Calculations on ordered Si0.5Ge0.125Sn0.375 in #3 (uniaxially strained by +1% along [010]) with PET-MAD-S 1.6 (machine-learned potential) yield an atomic volume of 25.7 Å³ per atom.
With PET-OMAD-S (machine-learned potential), we obtain for Ge11C in Cm a modulus of rigidity (Hill average) of 42.44 GPa, a Young's modulus E in the Hill approximation of 106.4 GPa, a ν_VRH of 0.253, an empirical Vickers hardness estimate of 6.409 GPa, a speed of sound (longitudinal, polycrystalline) of 4.868 km s⁻¹ and a transverse acoustic velocity vT in polycrystalline form of 2.799 km s⁻¹.
Calculations on Ba2I2O in #72 with DFT-LDA (remark: doubtful) yield a direction-averaged hole mass mh (harmonic mean) of 0.920 mₑ.
Calculations on HI2K3 in #123 with PBE+D3(BJ) yield an elastic tensor component C11 of 20.54 GPa, an elastic tensor component C12 of 10.97 GPa, an elastic tensor component C13 of 0.36 GPa, an elastic tensor component C33 of 15.17 GPa and an elastic tensor component C44 of -4.74 GPa.
With DFT-LDA, we obtain for Sr2MgWO6 in I4/m (+1% uniaxial strain along [001], other dimensions held) a strain energy Es of 0.856 meV per atom and a uniaxial normal stress (compression negative) of 2.679 GPa.
Calculations on the magnesium zinc oxide MgZn2O3 in #44 (biaxially strained by +1.6% in the (001) plane) with DFT-LDA yield an atomic volume of 11.5 Å³ per atom.
With GFN1-xTB (tight binding), we obtain for ordered MoSe1.75Te0.25 in #8 (uniaxially strained by +1% along [001]) an electron band mass of 0.83 mₑ.
Calculations on Cd4S3SnTe2 in #107 with DFT-LDA yield an atomic volume of 23.0 Å³ per atom.
Calculations on ordered Ge1.5Si0.5C in #156 (P = 2 GPa) with rVV10 yield a unit cell dimension a of 3.127 Å, a length of lattice vector c of 11.03 Å, a crystal density of 4.801 g cm⁻³, an average nearest-neighbor distance ⟨dNN⟩ of 2.036 Å, a shortest Ge–neighbor distance in the first coordination shell of 1.936 Å and a maximum first-shell Ge–neighbour separation r_max of 2.516 Å.
Calculations on fluorite-type Ga2Pt in #225 with PET-OMAD-S (machine-learned potential) yield an atomic volume of 17.3 Å³ per atom. Measurements on it find a volume of 17.21 Å³/atom (diffraction).
Calculations on ordered Hf0.25Zr0.5Ti0.25O2 in #12 with r²SCAN yield a calculated smallest valence-to-conduction band gap at the same k-point of 2.917 eV.
With GGA-PBEsol, we obtain for ordered Mg0.75Cd0.25S in #187 an atomic volume of 21.7 Å³ per atom.
With GGA-PBE, we obtain for the zirconium tungsten telluride ZrWTe8 in #89 (remark: without LO-TO splitting) an ω_max(Γ) of 197 1/cm.
With PW91, we obtain for ZrTa2C2Si in P-3m1 a mean density of states in a window of roughly ±0.2 eV centred on EF of 0.598 states/eV per atom.
Calculations on the lanthanum scandium aluminum oxide LaScAl2O6 in #121 with GGA-PBE yield a ΔEf of -3.19 eV atom⁻¹.
Calculations on W2SeTe3 in P-6m2 with DFT-LDA yield an elastic tensor component C33 of 74.34 GPa, an elastic tensor component C44 of 28.36 GPa and a ν_VRH of 0.195.
With Stillinger-Weber (force field), we obtain for zinc-blende ZnSe in #216 (biaxially strained by +1.2% in the (001) plane) a strain energy Es of 1.906 meV per atom and a mean in-plane stress σ∥ (positive = tensile) of 1.131 GPa.
Calculations on the Mn-Co-Ni compound MnCoNi6 in #123 with MEAM (force field) yield an atomic volume of 11.1 Å³ per atom.
With PET-OMat-S (machine-learned potential), we obtain for As2CoMnSb2 in #6 an atomic volume of 18.1 Å³ per atom.
Calculations on ordered Ta0.5Nb0.5P in #8 with PET-OMat-S (machine-learned potential) yield an atomic volume of 16.1 Å³ per atom.
With GGA-PBEsol, we obtain for the Pt-Ni-Al compound PtNi3Al4 in #6 a ΔEf of -0.69 eV atom⁻¹.
With HSE, we obtain for the copper scandium gallium oxide Cu2ScGaO4 in #44 a calculated smallest valence-to-conduction band gap at the same k-point of 2.983 eV.
With r²SCAN, we obtain for the titanium tantalum niobium nitride TiTa2Nb3N6 in #156 (biaxially strained by +1.6% in the (0001) plane) a unit cell dimension a of 2.988 Å, a length of lattice vector c of 17.01 Å, a crystal density of 9.750 g cm⁻³, an average nearest-neighbor distance ⟨dNN⟩ of 2.226 Å, a shortest Ta–neighbor distance in the first coordination shell of 2.212 Å and a maximum first-shell Ta–neighbour separation r_max of 2.245 Å.
Calculations on the lanthanum yttrium aluminum oxide LaYAl2O6 in #121 (biaxially strained by -0.8% in the (001) plane) with GGA-PBEsol yield a calculated smallest valence-to-conduction band gap at the same k-point of 3.526 eV.
Calculations on AgFeO8S2 in #12 with GGA-PBEsol yield a ΔEf of -1.25 eV atom⁻¹.
With GGA-PBE, we obtain for tungsten mononitride (WN) in #194 (biaxially strained by -3% in the (0001) plane) a mean density of states in a window of roughly ±0.2 eV centred on EF of 0.341 states/eV per atom, a strain energy Es of 50.44 meV per atom and a mean in-plane stress σ∥ (positive = tensile) of -26.83 GPa.
Calculations on orthorhombic MgSiN2 in Pna21 (+1.2% uniaxial strain along [010]) with GGA-PBEsol yield a maximum first-shell N–neighbour separation r_max of 1.763 Å and a ⟨ε⊥⟩ of -0.413 %.
With GGA-PBEsol, we obtain for ordered Mg0.75Zn0.25F2 in #71 a relative energy vs. Cmmm ordering of 0.329 meV per atom.
With GGA-PBE, we obtain for the sodium potassium sulfide Na2KS3 in #38 a unit cell dimension a of 5.636 Å, a b-axis lattice constant of 13.71 Å, a length of lattice vector c of 8.015 Å, a crystal density of 1.944 g cm⁻³ and an average nearest-neighbor distance ⟨dNN⟩ of 2.563 Å.
Calculations on ordered AlP0.75As0.25 in #6 with RPBE+D3 (remark: doubtful: it includes the strain energy of another functional's geometry) yield a ΔEf of -0.60 eV atom⁻¹.
Calculations on cubic STO (uniaxially strained by -4.5% along [111]) with GW (G0W0 from PBE) yield a calculated smallest valence-to-conduction band gap at the same k-point of 3.347 eV. Measurements on unstrained SrTiO3 (perovskite, Pm-3m) find a smallest direct gap of 3.75 eV (ellipsometry).
With PW91, we obtain for a sheet of GeInSbTe4 a calculated band gap of 0.00 eV.